BaAl4Se7 [Pc] was studied in r2SCAN, where its volume equals 26.8 Å³/atom. Experimentally, it has a volume of 25.32 Å³/atom (93 K, diffraction). Ti4CuO2 [Cmcm] was studied in r2SCAN, where its density equals 5.69 g/cm³, its energy above competing phases equals 50 meV/atom, its cohesive energy equals 5.71 eV/atom and its states at Fermi level equals 0.55 per eV per atom. The (10-12) surface of V2RuN [P63/mmc] was studied in r2SCAN, where its surface energy equals 2.55 J/m2. Na4CuO3 [Cc] was studied in r2SCAN+U (remark: the magnetic order is undecided), where its largest atomic moment equals 0.59 μB, its magnetisation equals 0.10 T and its lead of parallel spins over the best other order equals 0.0 meV per magnetic atom.